Calculated properties

## Hg6(PF6)Te4F3 (space group P1)
DFT-HSE06 results
computed Eg: 3.38 eV

## pyrite-type PtP2 (space group Pa-3, cubic)
evGW0 results
computed Eg: 1.50 eV

## Rb2RhInH6 (space group Fm-3m, cubic)
DFT-HSE06 results
computed Eg: 1.65 eV

## RaGe2Br6 (space group P4/mmm, tetragonal)
DFT-HSE06 results
computed Eg: 1.22 eV

## LiLaTi2O6 (space group R3, rhombohedral)
DFT-HSE06 results
computed Eg: 4.24 eV

## GeTeS (space group I212121)
DD-r²SCANH with spin-orbit coupling results
computed Eg: 1.49 eV

## AgWO3 (space group Pm-3m, cubic)
DFT-r2SCAN results
computed Eg: 0.00 eV

## HgGaF4 (space group P-1, triclinic)
DFT-HSE06 results
computed Eg: 4.18 eV

## Lu3Ru3SiAs2 (space group P-62m, hexagonal)
DFT-r2SCAN results
computed Eg: 0.00 eV

## Na3BiO4 (space group P2/c, monoclinic)
G0W0 with spin-orbit coupling results
computed Eg: 3.29 eV
experiment: band gap = 2.61 eV (monoclinic, powder)

## NaN3 (space group P-6m2, hexagonal)
DFT-HSE06 results
computed Eg: 4.63 eV

## RaPb2F6 (space group Immm, orthorhombic)
DD-r²SCANH with spin-orbit coupling results
computed Eg: 7.09 eV

## ScSF (space group C2/m)
DFT-HSE06 results
computed Eg: 2.63 eV

## HgMoO4 (space group C2/c, monoclinic)
DFT-HSE06 results
computed Eg: 3.57 eV